Calculated properties

[HSE06] GeSb3 (space group R-3m): heat of formation = 0.11 eV per atom
[PET-OMat-S (machine-learned potential)] Mg3RhAl3Si2 (space group P-62m): heat of formation = -0.33 eV per atom
[r2SCAN] ordered Ta0.5Nb0.5S (space group P-31m): heat of formation = -0.96 eV per atom
[r2SCAN] InAg2Au3 (space group P-6m2): heat of formation = 0.02 eV per atom
[HSE06] Al3Pt5 (space group Cmmm) (remark: doubtful: it includes the strain energy of another functional's geometry): heat of formation = -1.10 eV per atom; vs measured: Al3Pt5 (Pbam): formation enthalpy -0.9121 eV/atom (quoted from the de Boer and Pretorius compilations)
[LDA] IrAuS2 (space group R-3m): heat of formation = -0.41 eV per atom
[LDA] Ag2NbZr3 (space group P4/mmm) (remark: doubtful: it includes the strain energy of another functional's geometry): heat of formation = -0.05 eV per atom
[rev-vdW-DF2] Pb7Si3C4 (space group R3m): heat of formation = 0.84 eV per atom
[SevenNet-l3i5 (machine-learned potential)] Al4RhTi (space group Cmmm): heat of formation = -0.44 eV per atom
[PBEsol] Cu3Mg2Sb (space group P-3m1): heat of formation = 0.00 eV per atom
[HSE06] SnInAg (space group P2/m): heat of formation = 0.03 eV per atom
[LDA] Fe4CoNiB4 (space group C2/m) (remark: doubtful: it includes the strain energy of another functional's geometry): heat of formation = -0.26 eV per atom
[r2SCAN] CsNaH2 (space group R3m): heat of formation = -0.17 eV per atom
[r2SCAN] AuAgPd2Sc2 (space group Amm2): heat of formation = -0.75 eV per atom
[MACE-MPA-0 (machine-learned potential)] ordered Si0.5Ge0.125Sn0.375 (space group Amm2): heat of formation = 0.13 eV per atom
[PBEsol] Zr5TiN6 (space group P4/mmm): heat of formation = -1.90 eV per atom
[PET-MAD-S 1.6 (machine-learned potential)] In4GaP4Bi (space group Imm2): heat of formation = -0.28 eV per atom
[r2SCAN] AuAgSc (space group I4mm): heat of formation = -0.63 eV per atom
[PET-OMat-S (machine-learned potential)] GaCuHf (space group P-6m2): heat of formation = -0.39 eV per atom
[WC] GaCoZnSc (space group F-43m): heat of formation = -0.32 eV per atom
[r2SCAN+SOC] Cd3ZnSTe3 (space group Amm2): heat of formation = -0.56 eV per atom
[SevenNet-l3i5 (machine-learned potential)] ZnCuNiY (space group R3m): heat of formation = -0.34 eV per atom
[PET-OMat-S (machine-learned potential)] HfTiNb2Se8 (space group C2/m) (remark: doubtful: it includes the strain energy of another functional's geometry): heat of formation = -0.99 eV per atom
[LDA] B2NAs (space group I-42d) (remark: doubtful: it includes the strain energy of another functional's geometry): heat of formation = -0.45 eV per atom